Computed values

## Cd4ScZr3 (space group I4mm)
HISS+SOC results
calculated bandgap energy: 0.00 eV

## indium(I) selenide (space group P-3m1), (11-20) biaxial strain, ε = -0.5%
HSEsol results
calculated bandgap energy: 0.00 eV

## NaPSe2 (space group R-3m), lattice fixed to that of NaAsSe2
DFT (r2SCAN) results
calculated bandgap energy: 0.52 eV

## Ag2HgSe3SiTe (space group Cm)
hybrid DFT (HSE06) results
calculated bandgap energy: 0.78 eV

## AlO3Ti (space group R-3)
r2SCAN+rVV10 results
calculated bandgap energy: 0.00 eV

## mercury telluride (space group F-43m), +2% uniaxial strain parallel to [111]
hybrid DFT (HSE06) results
calculated bandgap energy: 0.00 eV
observed: unstrained HgTe (F-43m): band gap 0 eV (a semimetal, at an unstated temperature)

## CaTe2 (space group I4/mcm)
hybrid DFT (HSE06) results
calculated bandgap energy: 0.65 eV

## ZnPbAs2 (space group I-42d)
DFT-PBEsol results
calculated bandgap energy: 0.00 eV

## AgGa3Pd2Sr3Zn3 (space group Cm)
vdW-DF2 results
calculated bandgap energy: 0.00 eV

## PdPtTe2 (space group Pmmm)
HSEsol results
calculated bandgap energy: 0.00 eV

## P2Pd2Ta (space group P-3m1)
DFT (LDA) results
calculated bandgap energy: 0.00 eV

## Bi2K2SnZn (space group P3m1)
HISS results
calculated bandgap energy: 0.00 eV